1. Rb2K2AuICl2 (P2/m): r²SCAN orientationally averaged electronic relative permittivity ε_r,∞ 2.723, orientationally averaged refractive index in the long-wavelength limit 1.650
2. CdNiSnSe4 (I-4), at the lattice parameters of CdZnSnSe4: MACE-MPA-0 (machine-learned potential) frequency of the lowest Γ-point optical mode (negative values denote imaginary frequencies) 48.98 1/cm
3. Mg3Zn3S4Se2 (P4mm): r²SCAN E_form -1.09 eV per atom
4. rhombohedral LaAlO3 (R-3c), -3% biaxial strain in the (0001) plane: vdW-DF-cx calculated smallest valence-to-conduction band gap at the same k-point 3.518 eV [experiment: unstrained LaAlO3 (perovskite, R-3c): band gap = 5.6 eV]
5. ZrPt6Si4 (P-6m2): r2SCAN+SOC calculated bandgap energy 0.00 eV
6. FeCu4S4 (I-42m), +3% uniaxial deformation along [001], cell otherwise fixed: r²SCAN frequency of the lowest Γ-point optical mode (negative values denote imaginary frequencies) 86.28 1/cm
7. CoPt4Ni (P4/mmm), +2.25% uniaxial strain along [100]: r²SCAN total magnetic moment per atom 0.74 Bohr magnetons per atom
8. Co2NiSn2 (R3m): PET-OMat-S (machine-learned potential) arithmetic mean of the Voigt and Reuss shear moduli 22.97 GPa, polycrystalline Young's modulus (Hill) 64.95 GPa, elastic constant C11 215.4 GPa, elastic constant C12 105.0 GPa, elastic constant C13 88.99 GPa, elastic constant C33 155.7 GPa
9. MgZn4Te5 (I-4m2): PBEsol+U average electron effective mass 0.12 m₀
10. TaNbAsP (Pmm2), -3% isotropic strain within the (001) plane: SevenNet-l3i5 (machine-learned potential) frequency of the lowest Γ-point optical mode (negative values denote imaginary frequencies) 59.43 1/cm
11. FeSi-type RuSi (P213), +1.5% uniaxial strain along [001]: HSE calculated smallest valence-to-conduction band gap at the same k-point 0.850 eV, energy relative to the unstrained structure 2.022 meV atom⁻¹, axial stress under uniaxial loading (tensile positive) 3.316 GPa [experiment: unstrained RuSi (P213): band gap = 0.31 eV (activated resistivity)]
12. Pb3SnSeTe3 (P4/mmm), +3% isotropic strain within the (001) plane: r²SCAN energy relative to the unstrained structure 21.14 meV atom⁻¹, direction-averaged in-plane stress σ_ip (positive for tension) 3.143 GPa